Calculated properties

alpha-Al2O3 (R-3c)
functional: PBE+D3(BJ)
calculated E_g: 6.1 eV
observed: band gap 9.0 eV (sapphire)

PbSb₂Si (R3m, No. 160)
functional: DFT (LDA)
remark: without LO-TO splitting
highest Γ-point phonon frequency: 380 cm^-1

NbS₂Te₂W (P3m1, No. 156)
functional: rev-vdW-DF2
electronic DOS g(E_F): 0.844 states/eV per atom

FeNi (Fmmm, No. 69), +2% [100] uniaxial strain, lateral dimensions fixed
functional: EAM (force field)
strain energy: 3.354 meV/atom
uniaxial stress σ (positive in tension): 4.613 GPa

Cd2SSe (P63mc), on the lattice of Hg2SSe
functional: SevenNet-l3i5 (machine-learned potential)
remark: without LO-TO splitting
highest Γ-point phonon frequency: 256 cm^-1

CMo₂NTi₂ (I-4m2, No. 119)
functional: DFT (LDA)
density of states N(E) averaged over approximately E_F ± 0.2 eV: 0.795 states/eV per atom

Rb2MnFe3F10 (P-1)
functional: PBE+U
volume: 17 Å³/atom

Ge₂Te₅Y₂ (P-3m1, No. 164)
functional: vdW-DF-cx
calculated minimum vertical band gap: 0.949 eV

ordered Mg₀.₇₅Cd₀.₂₅F₂ (Cmcm, No. 63)
functional: SevenNet-l3i5 (machine-learned potential)
volume: 12 Å³/atom

NbS2Cl2 (C2/m), -2.4% uniaxial strain along [100]
functional: r2SCAN+D3(BJ)
lattice constant a: 6.098 angstrom
unit cell dimension b: 11.19 angstrom
unit-cell parameter c: 6.621 angstrom
volumetric mass density: 3.575 g/cm³
mean nearest-neighbour distance: 2.316 angstrom
shortest S–neighbor distance in the first coordination shell: 2.000 angstrom
observed: NbS2Cl2 (C2/m): a = 6.278, b = 11.091, c = 6.693 Å (crystal structure determination, on the paper's own axes); unstrained NbS2Cl2 (monoclinic, C2/m): density 3.45 g/cm³ (X-ray density)

BaSrZr2Se6 (P-6m2), on the lattice of BaSrZr2S6
functional: DFT-PBEsol
mean nearest-neighbour distance: 2.768 angstrom
avg. NN distance at the Se site (2 neighbors): 2.619 angstrom

O₁₂Sn₃Sr₄Zr (Pmmm, No. 47), under 2 GPa pressure
functional: DFT-PBEsol
volume: 13 Å³/atom

Cd₂SeTe₂Zn (P3m1, No. 156), under biaxial strain of +0.75% in the (0001) plane
functional: Stillinger-Weber (force field)
lowest q = 0 optical phonon frequency ν_opt (minus sign if imaginary): 46.95 cm^-1

GeSb2Se2Te2 (R-3m), -1.5% biaxial strain in the (0001) plane
functional: PET-OMat-S (machine-learned potential)
volume: 27 Å³/atom

CoFeNiPd (Pmmm, No. 47)
functional: SevenNet-l3i5 (machine-learned potential)
volume: 12 Å³/atom

Al₅InP₆ (Pmm2, No. 25)
functional: DFT-r2SCAN
lowest q = 0 optical phonon frequency ν_opt (minus sign if imaginary): 71.37 cm^-1
ε_∞ (isotropic average): 7.658
directionally averaged long-wavelength refractive index: 2.767

Ba₂CaO₉Ti₃ (P-3m1, No. 164)
functional: DFT-r2SCAN
volume: 12 Å³/atom

BaSrTi2O6 (P4/mmm), +1.5% uniaxial strain along [001]
functional: revPBE
calculated E_g: 1.7 eV
observed: BaSrTi2O6 (alloy, Pm-3m): band gap 3.46 eV (film, optical absorption edge)

In (R-3m)
functional: DFT-PBE
volumetric mass density: 6.899 g/cm³
mean nearest-neighbour distance: 3.307 angstrom
lattice constant a: 3.487 angstrom
unit-cell parameter c: 7.872 angstrom
avg. NN distance at the In site (3 neighbors): 3.307 angstrom
observed: In (face-centred tetragonal, I4/mmm): density 7.31 g/cm³ (293 K)

Ba₂O₆SnTi (P4/mmm, No. 123), -1.5% (001) biaxial strain, out-of-plane dimension fixed
functional: rigid-ion Morse (force field)
strain energy: 7.099 meV/atom
half-trace of the in-plane stress tensor (compression negative): -5.880 GPa

wurtzite BP (P63mc)
functional: DFT-PBE
remark: doubtful: it includes the strain energy of another functional's geometry
energy relative to zinc blende: 11.07 meV/atom

CuPTe2 (P-4m2)
functional: SevenNet-0 (machine-learned potential)
formation enthalpy: 0.1 eV atom⁻¹

HfZrSSe3 (P3m1)
functional: DFT-HSE06
calculated minimum vertical band gap: 1.702 eV

LaNaO₆Zr₂ (P4/mmm, No. 123), under 12 GPa pressure
functional: revPBE+U
isotropic shear modulus μ (Hill approximation): 75.63 GPa
modulus of elasticity (Hill average): 201.3 GPa
single-crystal elastic constant C11: 351.3 GPa
single-crystal elastic constant C12: 90.64 GPa
single-crystal elastic constant C13: 132.3 GPa

ordered Zr₀.₅Ti₀.₅O₂ (I-4m2, No. 119)
functional: DFT-PBEsol
lattice constant a: 3.886 angstrom
unit-cell parameter c: 10.13 angstrom
volumetric mass density: 4.408 g/cm³
mean nearest-neighbour distance: 1.979 angstrom
shortest Ti–neighbor distance in the first coordination shell: 1.964 angstrom
maximum first-shell bond length around titanium: 1.977 angstrom
observed: Zr0.5Ti0.5O2 (orthorhombic, Pbcn): density 5.15 g/cm³ (theoretical density from unit cell)

Sn4S5Se3 (P3m1), +3% biaxial strain in the (0001) plane
functional: DFT (LDA)
calculated minimum vertical band gap: 0.445 eV
observed: unstrained SnS1.25Se0.75 (alloy, P-3m1): optical gap 1.71 eV (300 K, piezoreflectance)

MoSe2, sheet
functional: MACE-MPA-0+D3(BJ) (machine-learned potential)
lowest q = 0 optical phonon frequency ν_opt (minus sign if imaginary): 154.1 cm^-1

NTi (Fm-3m, No. 225), at the lattice parameters of ZrN
functional: MS2
calculated E_g: 0.0 eV
observed: unstrained NTi (rock-salt (B1), Fm-3m): band gap 0 eV (a metal, no gap)

GeHgO₃ (R32, No. 155), under biaxial strain of -1% in the (0001) plane
functional: DFT-PBEsol
lattice strain Δd/d_0 of the (0001) planes: 0.855 %

MnRbTe₂ (I-4m2, No. 119), under biaxial strain of +3% in the (001) plane
functional: DFT-PBEsol
calculated E_g: 0.0 eV

KNbO₂S (P4mm, No. 99), under biaxial strain of +4.5% in the (001) plane
functional: HSE06@PBE
calculated minimum vertical band gap: 3.481 eV

ordered AlAs₀.₇₅Sb₀.₂₅ (R3m, No. 160)
functional: DFT-PBE
conduction-band effective mass: 0.10 m_0